* antiperovskite Sr3NSb: SevenNet-l3i5 (machine-learned potential) volume 28 Å³ per atom
* CuCa (R-3m): r2SCAN volume 27 Å³ per atom
* MgSnO3 (P21/m): r2SCAN volume 13 Å³ per atom
* ordered Ba1.25Sr0.75Au (Cm): SevenNet-l3i5 (machine-learned potential) formation energy -0.6 eV per atom
* ScGaCu2S4 (I-42m): PBEsol (remark: doubtful) mean electronic relative permittivity 8.446, long-wavelength refractive index (mean over directions) 2.906
* Al3ZnSc2 (R-3m): r²SCAN-L density of states within about 0.2 eV of the Fermi level 0.696 states/eV per atom
* Bi2Te3-type In2Te3 (R-3m), +4.5% uniaxial strain along [11-20]: r²SCAN+D3(BJ)-ATM+SOC density of states within about 0.2 eV of the Fermi level 0.254 states/eV per atom
* W3Mo5 (Im-3m): PBEsol phonon-limited resistivity at 300 K 6 μΩ cm
* OsYGe3 (I4mm): LDA density of states within about 0.2 eV of the Fermi level 0.337 states/eV per atom
* BaHOBr (P63mc): r2SCAN (remark: without LO-TO splitting) highest zone-center phonon 3749 cm⁻¹
* tau-MnAl (P4/mmm), -2.4% biaxial strain in the (110) plane, other dimensions held: PBEsol density of states within about 0.2 eV of the Fermi level 0.545 states/eV per atom, mean Fermi velocity 4.622 10⁵ m/s, spin polarisation near the Fermi level -38.78 %, largest spin moment on one atom 2.189 μB, energy relative to the unstrained cell 15.97 meV/atom, mean in-plane stress, positive in tension -8.534 GPa; vs experiment: unstrained MnAl (τ, P4/mmm): ordered moment = 1.94 μB (for Mn)
* ZnAu3 (I4/mmm): PET-OMAD-S (machine-learned potential) (remark: doubtful: the cell is unstable against strain in DFT) elastic constant C11 150.7 GPa, elastic constant C12 165.3 GPa, elastic constant C13 134.6 GPa, elastic constant C33 181.2 GPa, elastic constant C44 23.59 GPa
* Ga3BiSe6 (Pm): HSE06+D3(BJ) computed smallest direct gap 1.520 eV
* Ga3In2As4Sb (R3m), +2% biaxial strain parallel to (0001), zero out-of-plane strain: SG4 energy relative to the unstrained cell 8.125 meV/atom, mean in-plane stress, positive in tension 2.494 GPa
* CaCo2P2 (I4/mmm): BEEF-vdW magnetic moment 0.2 μB per atom
* Al3PdZr2 (R-3m), -1.5% [1-100] uniaxial strain: PBEsol+DMFT largest lasting moment of a d shell in the paramagnet 0.011 μB, largest instantaneous moment of a d shell 0.767 μB, mass enhancement of the quasiparticles 1.002
* Al2In4AsSb5 (P3m1), (0001) biaxial strain, ε = +2%: LDA energy relative to the unstrained cell 8.017 meV/atom, mean in-plane stress, positive in tension 1.989 GPa
* CrFe2Ti (P4/mmm): r2SCAN (remark: doubtful) density 6.844 g/cm³, mean distance to the nearest neighbour 2.528 Å, lattice constant a 2.931 Å, lattice constant c 5.974 Å, mean distance from the Fe site to its 13 nearest neighbours 2.690 Å
* 3R β-CuCNS (R3m): r2SCAN (remark: without LO-TO splitting) highest zone-center phonon 2200 cm⁻¹; vs experiment: highest zone-centre phonon = 2173 cm⁻¹ (3-layer polytype, powder, Raman)
* GaCuHf (Immm): PET-OMAD-S (machine-learned potential) (remark: without LO-TO splitting) highest zone-center phonon 259 cm⁻¹
* MgCa2N6C6O6 (R-3): PBEsol lowest optical phonon at the zone centre (negative if imaginary) 116.8 cm⁻¹, mean electronic relative permittivity 3.549, long-wavelength refractive index (mean over directions) 1.884, birefringence (extraordinary less ordinary index) -0.337
* ZnMn3S2Te2 (Pm), shear strain of +2.4% between the [001] and [010] directions: PBEsol highest zone-centre vibration of the computed cell 337.4 cm⁻¹, largest spin moment on one atom 4.010 μB, energy relative to the unstrained cell 0.276 meV/atom, shear stress 0.163 GPa
* Ir8PdPt (P4/m): HSE06 formation energy 0.1 eV per atom
* Ni6AgSb (P-6m2), on the lattice of Ni6InSb: r2SCAN density of states within about 0.2 eV of the Fermi level 1.008 states/eV per atom, spin polarisation near the Fermi level -57.31 %, largest spin moment on one atom 0.463 μB